| Crystal | Symmetry | System | Functional | Remark | Result | experiment |
|---|---|---|---|---|---|---|
| Ti5Ir3 | P4/mmm | Mg_Ti (site 3 of 3), site fraction 1/20 | OFR2 | doubtful: it includes the strain energy of another functional's geometry | substitution energy 1.3 eV | - |
| TiMo3S7Se | Pm | neutral S-on-Mo antisite (next to 5 S and 1 Se), 24-atom cell | r2SCAN | - | density of electronic states g(E) within roughly 0.4 eV on either side of the Fermi level 0.388 states/eV per atom | - |
| Sc3RhAl3Si2 | P-62m | Sn_Al, site fraction 1/9 | HSE06 | - | substitution energy 1.1 eV | - |
| Ni2Ge3O8(100) | C2/m | 4.7-Å-thick slab | HSE06 | - | IP 6.9 eV | - |
| Nb4NiPt | P4mm | - | r²SCAN+rVV10 | - | computed band gap 0.0 eV | - |
| YIrZn | P31m | - | r2SCAN | - | density of electronic states g(E) within roughly 0.4 eV on either side of the Fermi level 0.448 states/eV per atom | - |
| MgZnO2 | P-4m2 | neutral Mg-on-Zn antisite, 32-atom cell | GW (G₀W₀@r²SCAN) | - | computed max. energy gap near EF 4.034 eV; computed E_LUMO − E_HOMO 4.034 eV | MgZnO2 (alloy, P63mc): band gap = 4.5 eV (film) |
| SrMg11Ni | P-1 | neutral N_i, 26-atom host supercell | vdW-DF2 | - | density of electronic states g(E) within roughly 0.4 eV on either side of the Fermi level 0.505 states/eV per atom | - |
| CoC4N2H4Cl2 | - | Si_C in a sheet, site fraction 1/8 | HSE06 | doubtful: the run may have ended in a false, metastable or unconverged electronic or spin state | computed max. energy gap near EF 2.571 eV; computed E_LUMO − E_HOMO 2.571 eV; total spin moment per cell 4 Bohr magnetons; maximum atom-resolved spin moment 2.688 Bohr magnetons | - |
| SrY2O4 | Cmcm | Ba substituting for Sr, 1 in 4 | r2SCAN | - | substitution energy 0.5 eV | - |
| CaNi4Au8 | C2/m | Ga_Au (14-fold site), site fraction 1/16 | PET-OMAD-S (machine-learned potential) | - | substitution energy -0.6 eV | - |
| Ti4AlGeC2 | P-6m2 | As_Ge, site fraction 1/4 | r2SCAN | - | substitution energy -0.3 eV | - |
| CaFeGaO4 | Cmcm | neutral Li interstitial, 28-atom cell | DSH | doubtful | computed max. energy gap near EF 2.968 eV | - |
| Hf2PdNi3Al2(11-20) | P3m1 | 4.1-Å-thick slab | PBEsol | - | surface energy σ 2.1 J m⁻² | - |
| Pd3Cu3Ga2 | Pmmm | neutral Pd_Ga, 32-atom host supercell | r2SCAN | - | average outward breathing displacement of the defect's nearest neighbours 0.023 Å; greatest distance moved by any host atom 0.126 Å | - |
| Ta2NbCN2 | P3m1 | O_N (next to 6 Ta), site fraction 1/8 | r2SCAN | - | substitution energy -1.7 eV | - |
| Cd4MnS4Se(100) | I-4 | 4.6-Å-thick slab | HISS | - | electron affinity χ 4.4 eV | - |
| BaZn2Al5(010) | Immm | 11.0-Å-thick slab | HSE06 | - | work function 4.0 eV | - |
| MnFe4Pt4Ni | P4mm | Ru_Fe (site 2 of 4), 12.5% Ru doping | r2SCAN | not the ground state | lattice constant a 2.723 Å; c-axis length 18.41 Å; mean distance between the dopant and its 12 nearest neighbours 2.726 Å; per-atom volume change ΔV/V0 0.397 % | - |
| AuIn2Sn2Sb(11-20) | R-3m | 10.8-Å-thick slab | PBEsol | - | work function 4.2 eV | - |
| Sr2RuPt3Ge4 | P-4m2 | Au_Pt (4-fold site), site fraction 1/9 | r2SCAN | - | substitution energy 1.3 eV | - |
| RhAg3Zn4 | P4/mmm | - | LDA | doubtful: it includes the strain energy of another functional's geometry | formation energy -0.1 eV per atom | - |
| Ru4PdSi5 | P4/mmm | - | rMS-RPBEl | doubtful: it includes the strain energy of another functional's geometry | formation energy -0.6 eV per atom | - |
| Y3Pt12Sn | P4/mmm | neutral O interstitial, 32-atom cell | HSE06 | - | density of electronic states g(E) within roughly 0.4 eV on either side of the Fermi level 0.416 states/eV per atom | - |